DFT results

## SnSSe [Cc, #9], +1.6% uniaxial strain parallel to [010]
GLLB-SC results
conduction-band effective mass: 0.36 m_e

## alpha-GaPO4, +2.4% equibiaxial strain in (0001)
DFT (LDA) results
conduction-band effective mass: 0.55 m_e

## InGaAl5As7 [Cm, #8], -2% uniaxial strain parallel to [010]
DFT-PBE results
conduction-band effective mass: 0.08 m_e

## Li2NbAsO6 [R3]
WC results
conduction-band effective mass: 1.10 m_e

## SnSi5C6 [P3m1, #156], +3% uniaxial strain parallel to [11-20]
GFN1-xTB (tight binding) results
conduction-band effective mass: 0.78 m_e

## ordered Ga0.5Al0.5N [P3m1, #156], under uniaxial strain of +1.5% in the [0001] direction, other dimensions fixed
DFT-PBE results
conduction-band effective mass: 0.23 m_e

## ordered Mg0.25Zn0.75O [P3m1, #156], +1% equibiaxial strain in (11-20)
DFT (LDA) results
conduction-band effective mass: 0.20 m_e

## Na2BiVO6 [R3, #146]
DFT-PBE results
conduction-band effective mass: 1.14 m_e

## defect chalcopyrite CdGa2Se4 [I-4, #82]
PBE+U results
conduction-band effective mass: 0.14 m_e
expt.: electron mass = 0.14 m_e (single crystal, 13 K, analysis of measured exciton spectra)

## ordered WSe1.75S0.25 [Cm, #8]
PBE+D3(BJ) results
remark: doubtful
conduction-band effective mass: 0.45 m_e

## rhombohedral Al4C3 [R-3m, #166], +3.6% equibiaxial strain in (11-20)
DFT-PBEsol results
remark: doubtful
conduction-band effective mass: 0.34 m_e

## BaHfO2S [P4/mmm, #123]
DFT-PBEsol results
conduction-band effective mass: 0.37 m_e

## HfSi3O8 [C2/m]
DFT-PBEsol results
conduction-band effective mass: 0.85 m_e

## RbSbF6 [R-3]
DFT-PBEsol results
conduction-band effective mass: 0.85 m_e

## CsBa2AsBr2 [P-6m2, #187]
DFT-PBE results
conduction-band effective mass: 0.30 m_e

## InAuS3 [C2/c, #15], -2.4% equibiaxial strain in (100)
DFT-PBEsol results
conduction-band effective mass: 0.53 m_e

## ordered Sn0.125Si0.875C [P3m1, #156]
GLLB-SC results
conduction-band effective mass: 0.41 m_e

## Al4P2AsSb [Cm, #8]
DFT (LDA) results
remark: doubtful
conduction-band effective mass: 0.31 m_e

## ordered ZrS1.75Se0.25 [P3m1, #156]
PBE+D3(BJ) results
conduction-band effective mass: 0.58 m_e

## Rb2GeSe3 [C2/m, #12], -0.8% uniaxial strain parallel to [001]
DFT (LDA) results
conduction-band effective mass: 0.89 m_e

## Li2TaNbO6 [R3, #146], under uniaxial strain of +2% in the [0001] direction, other dimensions fixed
DFT-PBE results
remark: doubtful
conduction-band effective mass: 1.54 m_e

## GaY2BN4 [P3m1, #156]
DFT-PBE results
conduction-band effective mass: 0.16 m_e

## ordered Mg0.375Zn0.625O [P3m1, #156], under +4.5% shear between [11-20] and [0001]
DFT-PBE results
conduction-band effective mass: 0.23 m_e

## rock-salt MgO
DFT (r2SCAN) results
conduction-band effective mass: 0.35 m_e

## WMoS2Se2 [P3m1], +1% uniaxial strain along [11-20]
GLLB-SC results
remark: doubtful
conduction-band effective mass: 0.55 m_e

## TlGeI3 [R3m]
DFT (r2SCAN) results
conduction-band effective mass: 0.33 m_e

## Sb3AsSe3 [R3m]
PBE+D3 results
remark: doubtful
conduction-band effective mass: 0.76 m_e

## ordered In0.625Sc0.375N [P222, #16]
DFT-PBEsol results
conduction-band effective mass: 0.24 m_e

## Sc2InBN4 [R-3m, #166]
DFT (r2SCAN) results
conduction-band effective mass: 0.61 m_e

## BaSrTi2O6 [P4/mmm, #123], (100) biaxial strain, ε_∥ = +2.4%, ε_⊥ = 0
DFT-PBE results
conduction-band effective mass: 0.63 m_e

## SiO2 [P6422], -3.6% biaxial strain in the (11-20) plane
DFT-PBEsol results
conduction-band effective mass: 0.53 m_e
expt.: SiO2 (amorphous): electron mass = 0.5 m_e (film, tunnelling effective mass, thermally grown thin oxide, Fowler-Nordheim tunnelling)

## ordered GaSe0.5S0.5 [P6_3mc, #186], -1.5% equibiaxial strain in (0001)
BLYP+D3(BJ) results
remark: doubtful
conduction-band effective mass: 0.14 m_e